Calculated properties

Q: What does PBE give for Co6HfZr2Si6 [C2/m] (-0.75% uniaxial strain along [100])?
A: The a-axis lattice constant is 10.27 Å, the unit cell dimension b is 3.746 Å, the unit-cell edge length c is 11.22 Å, the density is 7.279 g/cm^3, the average nearest-neighbor distance is 2.366 Å and the smallest first-neighbour distance of silicon is 2.234 Å.

Task: estimate the LAK result for rock-salt NbC [Fm-3m].
Answer: volume 11 A^3/atom
As measured, it has a volume of 11.16 Å³/atom (diffraction).